formula  space group  case  theory  remark  highest zone-center phonon frequency [cm-1]  measured
SrPdAg4  P-6m2  -1% biaxial strain in the (10-10) plane  r2SCAN  without LO-TO splitting  206  -
tetragonal HfN4NbTi2  I4/mmm  -  PBEsol  without LO-TO splitting  630  -
monoclinic ordered PbS0.4Se0.2Te0.4  C2/m  -  MACE-MPA-0 (machine-learned potential)  without LO-TO splitting  181  -
tetragonal ordered Hf0.5Zr0.5GeAs  P4mm  -  PBEsol  without LO-TO splitting  234  -
orthorhombic HRhS2  Pmn2_1  -  rVV10  without LO-TO splitting  2495  -
orthorhombic Nb8Tl  Fmmm  -  r2SCAN  without LO-TO splitting  225  -
1T-Se2Sn  -  -1.5% isotropic strain within the (0001) plane  r2SCAN+D3(BJ)  without LO-TO splitting  260  -
tetragonal LiPbSb  P4/nmm  -  PET-OMAD-S+D3(BJ) (machine-learned potential)  without LO-TO splitting  316  -
cubic CaF2  -  uniaxial [110] strain of +2%  PBEsol  without LO-TO splitting  320  unstrained CaF2 (fluorite, Fm-3m): highest zone-centre phonon 320 cm⁻¹ (Raman spectroscopy)
trigonal AlN3ScY  P3m1  uniaxial [1-100] strain of +1.6%  r2SCAN  without LO-TO splitting  677  -
monoclinic NiTi  -  uniaxial [100] strain of +1%  PBEsol  without LO-TO splitting  254  -
orthorhombic MgO3Ti  Pnma  using the MgSiO3 cell parameters  PBEsol  without LO-TO splitting  942  unstrained MgO3Ti (R-3): highest zone-centre phonon 714 cm⁻¹ (powder, 293 K, Raman spectroscopy)
tetragonal ordered In0.5Al0.5P  P-4m2  P = 2 GPa  GFN1-xTB (tight binding)  without LO-TO splitting  392  -
orthorhombic NOP  I2_12_12_1  +1.6% axial strain along [100] at fixed cross-section  PBEsol  without LO-TO splitting  1259  -
Cs2CdSnCl6  Fm-3m  -  PET-OMat-S (machine-learned potential)  without LO-TO splitting  251  -
monoclinic CoNb10Rh  C2/m  +1.5% isotropic strain within the (100) plane  PBEsol  without LO-TO splitting  251  -
BaNi3Ag2  P6/mmm  on the lattice of BaPt3Ag2  vdW-DF2  doubtful; without LO-TO splitting  137  -
trigonal Hg2MgTe6Zn3  P3m1  -3.6% axial strain along [0001] at fixed cross-section  PBEsol  without LO-TO splitting  287  -
rhombohedral GePb2Si2  R-3m  -  PET-OMAD-S (machine-learned potential)  without LO-TO splitting  490  -
Ag2ZnGeTe4  I-4  +1.2% shear strain between [100] and [001]  PBEsol  without LO-TO splitting  212  -
rhombohedral MnO3Si  R-3  -  HISS  without LO-TO splitting  831  -
rhombohedral As2Ga7Sb5  R3m  P = 4 GPa  r2SCAN  without LO-TO splitting  273  -
rhombohedral CaMgO2  R-3m  under biaxial strain of -2.4% in the (0001) plane, other dimensions fixed  r2SCAN  without LO-TO splitting  559  -
cubic AgCuScY  F-43m  -  vdW-DF3-opt1  without LO-TO splitting  189  -